Computed values

Calculations on Hg3Au2S4 (space group C2/c) with r2SCAN+rVV10 yield a density ρ of 8.52 g/cm3, a decomposition energy (negative if stable) of 34 meV per atom and an E_coh of 2.61 eV atom⁻¹.

Calculations on Pt2Si (space group P-62m) with DFT-PBE yield a formation enthalpy of -0.6 eV atom⁻¹. As measured, Pt2Si (I4/mmm) has a formation enthalpy of -213 kJ/mol (298 K).

With DFT-r2SCAN, we obtain for K2Mo3Se7 (space group P321) a density ρ of 4.85 g/cm3, a decomposition energy (negative if stable) of 46 meV per atom and an E_coh of 3.86 eV atom⁻¹.

With DFT-r2SCAN, we obtain for LaNb3O6 (space group Cm) a volume per atom of 14 Å³/atom.

With DFT-r2SCAN, we obtain for Ba2PdH4 (space group Pnma) a volume per atom of 17 Å³/atom.

Calculations on barium titanium selenide (space group P63mc) with HSEsol yield a computed band gap Eg of 0.2 eV. Experimentally, BaTiSe3 (P31c) has a band gap of 0.2 eV (lowest absorption edge in polarised infrared transmission).

With DFT-r2SCAN, we obtain for ZrCuSn (space group Pnma) a net spin moment of 0.0 μ_B/atom.

With r2SCAN+rVV10, we obtain for Ca2MoCl6 (space group Pmm2) a site magnetic moment (max.) of 0.71 μ_B and a saturation magnetization of 0.00 T.